crystal & symmetry & system & functional & mean atomic volume [Å³/atom] & experimental value \\
\hline
sodium hexafluoroiridate(IV) (Na$_{2}$IrF$_{6}$) & P$\bar{3}$1m & (0001) plane strained biaxially by +1% & r2SCAN meta-GGA & 13.3 & - \\
titanium dioxide (TiO$_{2}$) & P4$_{1}$2$_{1}$2 & - & PET-MAD-S 1.6 (machine-learned potential) & 24.1 & TiO2 (P42/mnm): volume 10.41 Å³/atom (diffraction) \\